Simulation summary

formula, space group, case, theory, remark, result, observed
Zr3SnS2Se6, Pm, -, PET-MAD-S 1.6+D3(BJ) (machine-learned potential), -, average volume per atom 25.1 Å3/atom, -
MgHg2Te3, P3m1, -, GGA-PBEsol, -, formation energy from the elements -0.36 eV per atom, -
WPb2O5, C2/m, -, GGA-PBEsol, -, average volume per atom 17.4 Å3/atom, -
Tl2SnCl6, Fm-3m, "-3.6% biaxial strain in the (001) plane, other dimensions held", PBEsol0, -, calculated lowest direct bandgap 4.169 eV, -
Ga2CdPdSr, P4/nmm, -, MACE-MPA-0 (machine-learned potential), -, average volume per atom 22.6 Å3/atom, -
RuFeBr6, -, "sheet, -1.6% biaxial strain in its plane", GGA-PBEsol, doubtful, average DOS within approximately ±0.2 eV of the Fermi level 1.217 states/eV per atom; spin polarization P close to the Fermi level 21.67 %; largest local spin magnetic moment μ_spin 3.550 μ_B; energy difference ΔE with respect to the unstrained lattice 2.333 meV/atom; average in-plane stress (tensile positive) -0.458 N/m, -
SnGeSi6, R3m, at 1 GPa, GGA-PBE, -, ΔV/V -1.282 %, -
Co3PrSi2, Imma, -, GGA-PBE, -, formation energy from the elements -0.63 eV per atom, -
ZnCNi3, Pm-3m, +1% biaxial strain in the (001) plane, GGA-PBEsol, -, average DOS within approximately ±0.2 eV of the Fermi level 0.813 states/eV per atom; energy difference ΔE with respect to the unstrained lattice 2.744 meV/atom; mean in-plane normal stress in the tension-positive convention 4.165 GPa, -
demicheleite-(Br) (bismuth thiobromide), Pnma, -1.5% (100) biaxial strain, HSE06@PBE, -, calculated lowest direct bandgap 2.815 eV, "BiSBr (Pnma): smallest direct gap 2.03 eV (film, photothermal deflection spectroscopy)"
Al2TiAg, P-6m2, -, EAM (force field), doubtful: it relaxed to a cell whose proportions differ from the given one's by over 8%, incompressibility 87 GPa, -
Ti3Sr2BaO9, P4/mmm, "ε_[110] = -1.5%, uniaxial", GGA-PBEsol, -, a-axis lattice constant 3.900 Å; cell parameter along the c axis 11.81 Å; theoretical density 5.551 g/cm3; average nearest-neighbor distance 2.108 Å; minimum distance from Ba to its nearest neighbors 2.732 Å; longest Ba bond length in the first coordination shell 2.820 Å, -
InBiS2, P-6m2, -, GGA-PBEsol, -, average DOS within approximately ±0.2 eV of the Fermi level 0.221 states/eV per atom; mean Fermi velocity ⟨vF⟩ 4.064 10⁵ m/s, -
Ir2PtCuAl8, C222, -, GGA-PBEsol, -, formation energy from the elements -0.53 eV per atom, -
Zn2MnMg3O6, P3m1, "0% unlike-species pairs, P3m1 ordering", r²SCAN, -, average volume per atom 12.1 Å3/atom, -
Ga2AsSb, P3m1, +2% (0001) biaxial strain, PBE+D3(BJ), -, energy difference ΔE with respect to the unstrained lattice 7.886 meV/atom; mean in-plane normal stress in the tension-positive convention 2.461 GPa, -
CuAgIrRu, P3m1, -, MACE-MPA-0 (machine-learned potential), -, lowest zone-centre optic mode frequency (negative when imaginary) 49.41 cm-1, -
3R delafossite CuYO2, -, "ε_[0001] = -0.5%, uniaxial", GGA-PBE, -, average volume per atom 15.8 Å3/atom, -
Al2InSc2N5, I4/mmm, "ε_[001] = +1%, uniaxial", GGA-PBEsol, -, electron effective mass m* 0.26 m0, -
SnCSi2O8, C2, -, PBE+D3(BJ), -, mh* (harmonic average over directions) 3.279 m0, -
ZnCdS2, P-4m2, -0.5% (110) biaxial strain, GGA-PBE, -, total (electronic + ionic) dielectric constant 9.9, -
NbTaLi2O6, C2, -, LDA, -, calculated E_gap 3.69 eV, -
HfSiC2, P63mc, "+1.5% biaxial strain in the (10-10) plane, other dimensions held", GGA-PBEsol, -, average nearest-neighbor distance 1.960 Å; minimum distance from Hf to its nearest neighbors 2.090 Å; longest Hf bond length in the first coordination shell 2.250 Å, -
Al6AsP2Sb3, Cm, "ε_[001] = +1.6%, uniaxial", PET-OMAD-S (machine-learned potential), -, energy difference ΔE with respect to the unstrained lattice 1.710 meV/atom; stress along the uniaxial loading direction (positive for tension) 1.373 GPa, -
cubic perovskite CsCaBr3, Pm-3m, at 3 GPa, LDA, -, calculated lowest direct bandgap 4.606 eV, -
Nb2Hf, Fd-3m, -, GGA-PBEsol, without LO-TO splitting, highest Γ-point phonon frequency 300 cm-1, -
gadolinium scandium oxide (GdScO3), P3m1, -, rSCAN, doubtful: it includes the strain energy of another functional's geometry, formation energy from the elements -3.72 eV per atom, -
Mo3WS8, Imm2, "ε_[001] = -3%, uniaxial", rev-vdW-DF2, -, energy difference ΔE with respect to the unstrained lattice 11.55 meV/atom; stress along the uniaxial loading direction (positive for tension) -6.890 GPa, -
MoTaS2Te2, P3m1, under 2 GPa pressure, PBE+D3(BJ), -, average volume per atom 20.4 Å3/atom, -
ZrSSe, -, nanosheet, GGA-PBEsol, doubtful, E_vac − E_CBM 5.24 eV, -
ZnCd2MgO4, Pmmm, -, MACE-MPA-0 (machine-learned potential), -, average volume per atom 12.0 Å3/atom, -
antifluorite dilithium selenide, -, -, GGA-PBE, -, mh* (harmonic average over directions) 0.585 m0, -